MgAl₃ [R3̄m, no. 166], spin-orbit: if heavy by linear response in r²SCAN => electron-phonon coupling λ 0.42
Ca2Bi2TiTa2O12 [Pc] by DFT (r2SCAN) => net moment 0.00 μB per atom
Zn₂OSe [I4̄2d, no. 122] by DFT (r2SCAN) => lattice thermal conductivity in its best direction at 300 K by the Boltzmann equation in r2SCAN 12.28 W/(m K)
Ge₃SiO₈ [P2₁/c, no. 14] by DFT (r2SCAN) => energy above competing phases 50 meV/atom
Rb₂WO₂F₄ [Cm, no. 8], temperature: 300 by Boltzmann equation in PET-MAD, on a structure that the potential relaxed and DFT didn't => mean lattice thermal conductivity at 300 K by the Boltzmann equation in a learned potential 0.71 W/(m K), lattice thermal conductivity in its best direction at 300 K by the Boltzmann equation in a learned potential 0.75 W/(m K), lattice thermal conductivity in its worst direction at 300 K by the Boltzmann equation in a learned potential 0.64 W/(m K), ratio of the best direction's lattice thermal conductivity to the worst's at 300 K by the Boltzmann equation in a learned potential 1.17, mean lattice thermal conductivity with one isotope of each element at 300 K by the Boltzmann equation in a learned potential 0.71 W/(m K), mean width of the phonons, as a share of their frequency, at 300 K by the Boltzmann equation in a learned potential 7.70 %
CaZnTaN₃ [Cc, no. 9] by DFT (r2SCAN) => energy of formation -1.07 eV per atom
L12 TiAl3 [Pm-3m] by DFT (PBEsol) => shear modulus 75 GPa, Young's modulus 183 GPa [experiment: TiAl3 (tI8, I4/mmm): shear modulus = 93 GPa (polycrystal, average of single-crystal constants); TiAl3 (I4/mmm): Young's modulus = 220 GPa (nanoindentation)]
Ra₂CaWO₆ [Fm3̄m, no. 225], temperature: 900, bands: hse06, carriers: electrons, doping: 19 by r²SCAN's bands fitted to HSE06's (with spin-orbit coupling) => band gap of the bands used, in HSE06 with spin-orbit coupling 4.25 eV
ZnAl₃O₄N [R3m, no. 160], temperature: 300, grain: 20 by Boltzmann equation in PET-MAD, on a structure that the potential relaxed and DFT didn't => mean lattice thermal conductivity in grains of 20 nm at 300 K by the Boltzmann equation in a learned potential 9.33 W/(m K)
CdFe₂F₆ [P4₂/mnm, no. 136], start: r²SCAN by G₀W₀@r²SCAN => band gap by G0W0 from r2SCAN 3.20 eV, least direct gap within one spin by G0W0 from r2SCAN 3.20 eV, splitting of the conduction edge between the spins by G0W0 from r2SCAN 0.00 eV, splitting of the valence edge between the spins by G0W0 from r2SCAN 0.00 eV
Li2HgSiSe4 [P-42m] by r²SCAN+rVV10 => bulk modulus 40 GPa
V6GaSi [Pm-3] by DFT (r2SCAN) => largest atomic moment 0.27 μB, magnetisation 0.26 T, size of the spin polarisation at Fermi level 41 %
alumotantite (AlTaO₄) by DFT (r2SCAN) => highest vibration at Γ, without the longitudinal shift 870 cm⁻¹, scattering efficiency of the strongest Raman line between 120 and 400 cm⁻¹ 11.7 10⁻⁹ per cm and steradian, share of the strongest Raman line between 120 and 400 cm⁻¹ in the spectrum's area 2 %, scattering efficiency of all the Raman lines between 120 and 400 cm⁻¹, longitudinal ones aside 67.6 10⁻⁹ per cm and steradian
YMnCo₄ (111) surface [I4̄m2, no. 119] by DFT (r2SCAN) => surface energy 2.05 J/m²
MgTi₂O₅ [Cc, no. 9] by DFT (r2SCAN) => volume 10.5 Å³ per atom [experiment: MgTi2O5 (Cmcm): volume = 11.37 Å³/atom (diffraction)]
CdSn₄Te₅ [P3m1, no. 156], start: r²SCAN by GW (G₀W₀@r²SCAN) => calculated band gap 0.87 eV
NiWSe2Cl2 [P3m1], temperature: 300 by r²SCAN+rVV10 (remark: without scattering by spins) => lattice thermal conductivity in r2SCAN with dispersion forces at 300 K in the best direction 34.1 W/(m K), mean lattice thermal conductivity with one isotope of each element at 300 K by the Boltzmann equation in r2SCAN 24.30 W/(m K), lattice thermal conductivity along a at 300 K by the Boltzmann equation in r2SCAN 34.11 W/(m K), lattice thermal conductivity along b at 300 K by the Boltzmann equation in r2SCAN 34.11 W/(m K), lattice thermal conductivity along c at 300 K by the Boltzmann equation in r2SCAN 0.53 W/(m K)
Li₂HfTiIr₂GeSi [R3m, no. 160], temperature: 900, bands: hse06, carriers: holes, doping: 19 by strained cells' stresses (r²SCAN) => longitudinal modulus, as AMSET was given it 286 GPa
Sr₃Pd₂O₅ [Immm, no. 71] by hybrid DFT (HSE06) => complexity factor of the electrons in HSE06 3.9, electron mass in HSE06, in the lightest direction 0.19 mₑ, electron mass in HSE06, in the heaviest direction 8.42 mₑ, least vertical distance from the electrons' band to the next, near its edge, in HSE06 0.65 eV, assured complexity factor of the electrons in HSE06 3.9, assured density-of-states mass of the electrons in HSE06 1.20 mₑ
Mn₃Fe [Pmmm, no. 47] by r²SCAN+DMFT at 600 K with a fixed double counting, paramagnetic, with an assumed rate for phonons => resistivity at 600 K by DMFT 99 μΩ cm, Seebeck coefficient at 600 K by DMFT 0.0 μV/K
Nd₃In₂Al₃O₁₂ [Ia3̄d, no. 230] by hybrid DFT (HSE06) (remark: 4f levels left out) => calculated band gap 5.19 eV
TaRhGe (210) surface [F4̄3m, no. 216] by r²SCAN+rVV10 => surface energy 2.75 J/m²
BiMnAlO5 [Pbam] by r²SCAN+U => net moment 0.00 μB per atom
CsRbCdSiSe₄ [Pca2₁, no. 29] by hybrid DFT (HSE06) => calculated band gap 2.99 eV